| Crystal | Symmetry | System | Method | Remark | Result | experiment |
|---|---|---|---|---|---|---|
| Hf₆VSiC₄ | P6̄m2, #187 | with the lattice vectors of Ti₆VSiC₄ | rSCAN | - | average DOS within approximately ±0.4 eV of the Fermi level 0.379 states/eV per atom; spin polarization ratio near the Fermi energy 18.11 %; maximum atom-resolved spin moment 1.257 μB | - |
| InGa₂AlP₄ | Pm, #6 | with the lattice vectors of InGa₂AlAs₄ | PBE | - | conduction-band effective mass 0.05 m_0 | - |
| RuCoNiSi₆ | P3m1, #156 | (0001) in-plane biaxial strain of +1.5% | PBEsol | - | calculated VBM–CBM gap 0.0 eV | - |
| Al2O3 | Pna21 | - | PBEsol | - | atomic volume 9 Å^3/atom | volume = 8.97 Å³/atom (diffraction) |
| Pb2CdS2Se | P3m1 | - | AM05 | - | atomic volume 25 Å^3/atom | - |
| V₅B₂Si T2 phase | - | - | vdW-DF | doubtful: it includes the strain energy of another functional's geometry | formation energy -0.6 eV/atom | - |
| parascandolaite (KMgF₃) | - | - | PBEsol | - | calculated VBM–CBM gap 7.2 eV | - |
| ordered In₀.₄Ga₀.₆N | R3m, #160 | (0001) in-plane biaxial strain of -1.2% | GFN1-xTB (tight binding) | - | atomic volume 14 Å^3/atom | - |
| BaAg2Se2 | I4/mmm | - | LDA | - | formation energy -0.9 eV/atom | - |
| CdHgSeTe | R3m, #160 | - | PBE | - | atomic volume 33 Å^3/atom | - |
| Sr₂HfSnO₆ | I4/m, #87 | - | SevenNet-0 (machine-learned potential) | without LO-TO splitting | highest-frequency Γ mode without LO–TO splitting 751 cm^-1 | - |
| ordered Sn₀.₂Si₀.₈C | R3m, #160 | (0001) in-plane biaxial strain of -1% | PBE | - | mh* (harmonic average over directions) 0.609 m_0; elastic strain energy 3.681 meV atom⁻¹; average in-plane stress (tensile positive) -5.088 GPa | - |